| Compound | Space group | Case | Method | Remark | Maximum zone-center phonon frequency (no LO-TO splitting) [cm^-1] | experimental value |
|---|---|---|---|---|---|---|
| ScGd3O | No. 221 | - | SevenNet-0 (machine-learned potential) | not the ground state; without LO-TO splitting | 159 | - |
| CoIn2 | P4/mmm | - | PET-OMat-S (machine-learned potential) | without LO-TO splitting | 218 | - |
| Nb2MoZn | P4/mmm | -2.25% uniaxial strain along [110] | PBEsol | without LO-TO splitting | 256 | - |
| Cd2BeTe3 | No. 156 | - | r²SCAN | without LO-TO splitting | 472 | - |
| FeSi-type RuSi | P213 | - | CHGNet 0.3.0 (machine-learned potential) | without LO-TO splitting | 235 | - |
| ordered GaP0.2As0.6Sb0.2 | No. 160 | - | r²SCAN | without LO-TO splitting | 359 | - |
| wurtzite ZnS | P63mc | +2.25% uniaxial strain along [1-100] | PBEsol | without LO-TO splitting | 335 | unstrained ZnS (F-43m): highest zone-centre phonon = 278 cm⁻¹ (at 16 K, by Raman scattering) |
| AuAsO2 | P21/m | - | PBEsol | without LO-TO splitting | 637 | - |
| Re4TiSc | No. 216 | - | PBEsol | without LO-TO splitting | 278 | - |
| Hg4SeTe3 | I-42m | on the lattice of Cd4SeTe3 | r²SCAN | without LO-TO splitting | 156 | - |
| CoAuSn2 | P-3m1 | - | PBEsol | without LO-TO splitting | 232 | - |
| RhAgTl2H6 | No. 164 | - | HSE06 | without LO-TO splitting | 1859 | - |
| BiInNa2IBr5 | No. 1 | - | PBEsol | without LO-TO splitting | 156 | - |
| InCu4Fe | No. 216 | - | PBEsol | not the ground state; without LO-TO splitting | 359 | - |
| TaMoAu2 | Cmmm | - | PET-OMAD-S (machine-learned potential) | without LO-TO splitting | 186 | - |
| ordered Mg0.4Hg0.2Zn0.4S | No. 160 | - | PET-OMat-S (machine-learned potential) | without LO-TO splitting | 377 | - |
| L21 InPd2Hf | - | - | PET-OMAD-S (machine-learned potential) | without LO-TO splitting | 155 | - |
| Sn4NiPd | No. 123 | - | PBEsol | without LO-TO splitting | 173 | - |
| TiSe | No. 194 | uniaxially strained by -1% along [0001] | r²SCAN | without LO-TO splitting | 270 | - |
| Ag2SiS3 | No. 9 | at 4 GPa | PBEsol | without LO-TO splitting | 590 | - |
| Ta2Ca2O7 | No. 227 | at 2.5 GPa | PBEsol | without LO-TO splitting | 913 | - |
| B3AlP3As | No. 25 | - | GFN1-xTB (tight binding) | without LO-TO splitting | 710 | - |
| Cu4TiAgPt4 | No. 47 | at 5 GPa | PBEsol | without LO-TO splitting | 280 | - |
| Ti8Si5C | No. 82 | - | PET-OMat-S (machine-learned potential) | without LO-TO splitting | 502 | - |
| Mg7S2Se3Te2 | R3m | - | PBEsol | without LO-TO splitting | 381 | - |
| InGaSSe2 | Cc | -1.5% biaxial strain in the (010) plane, other dimensions held | r²SCAN | without LO-TO splitting | 383 | - |
| AlBNP | No. 25 | - | HSE06 | without LO-TO splitting | 838 | - |
| SnInAuPd2 | No. 156 | - | PBEsol | without LO-TO splitting | 212 | - |
| SnCd7 | No. 225 | same cell size and shape as Ag7Sn | MACE-MPA-0 (machine-learned potential) | without LO-TO splitting | 197 | - |
| Sc4Sr3O9 | No. 148 | - | rigid-ion Morse (force field) | without LO-TO splitting | 854 | - |
| chalcopyrite AgInS2 | I-42d | +3% shear strain between [100] and [001] | PBEsol | without LO-TO splitting | 313 | - |
| ordered Cu2Sn0.5Ge0.5S3 | No. 8 | +3% (100) biaxial strain | PET-OMat-S (machine-learned potential) | without LO-TO splitting | 325 | - |